| compound | symmetry | case | experiment | functional | remark | result |
|---|---|---|---|---|---|---|
| Ti₅MnIr₆ | P2/m, #10 | Ta substitutional on Ti (next to 8 Ir and 4 Ti), 1 of 10 replaced | - | HSEsol | not the ground state | electronic DOS in a window of about ±0.4 eV centered on the Fermi energy 0.365 states/eV per atom; near-EF spin polarization -7.93 %; M_tot per cell 9.899 μ_B; largest local spin magnetic moment μ_spin 4.261 μ_B |
| In₃Te₄ | R-3m, #166 | Sr substitutional on In (site 1 of 2), 1 of 12 replaced | - | r2SCAN+D3(BJ) | - | electronic DOS in a window of about ±0.4 eV centered on the Fermi energy 0.201 states/eV per atom |
| CaAu₃Sn₃ | P2₁/m, #11 | - | - | HSE06 | - | electronic DOS in a window of about ±0.4 eV centered on the Fermi energy 0.339 states/eV per atom |
| Ca₂MgNi₄Sb₃ | P-4m2, #115 | neutral Ni antisite on the Sb site (4-fold site), 30-atom simulation cell | - | r2SCAN | - | electronic DOS in a window of about ±0.4 eV centered on the Fermi energy 0.648 states/eV per atom |
| Nb₆PdGa | Pm-3, #200 | neutral interstitial C, 32-atom simulation cell | - | r2SCAN+rVV10 | - | electronic DOS in a window of about ±0.4 eV centered on the Fermi energy 0.992 states/eV per atom |
| TaNbMoP₃ | P3m1, #156 | W substitutional on Ta, 1 of 4 replaced | - | r2SCAN | - | electronic DOS in a window of about ±0.4 eV centered on the Fermi energy 0.362 states/eV per atom |
| gamma-nickel | - | - | ordered moment 0.62 μB (for Ni, neutron scattering) | WC | - | electronic DOS in a window of about ±0.4 eV centered on the Fermi energy 1.507 states/eV per atom; near-EF spin polarization -65.36 %; largest local spin magnetic moment μ_spin 0.646 μ_B |
| UOs₃B₂ | P6/mmm, #191 | Ir substitutional on Os, 16.7% Ir-doped | - | r2SCAN | - | electronic DOS in a window of about ±0.4 eV centered on the Fermi energy 0.552 states/eV per atom; near-EF spin polarization 37.66 %; M_tot per cell 2.702 μ_B; largest local spin magnetic moment μ_spin 1.836 μ_B |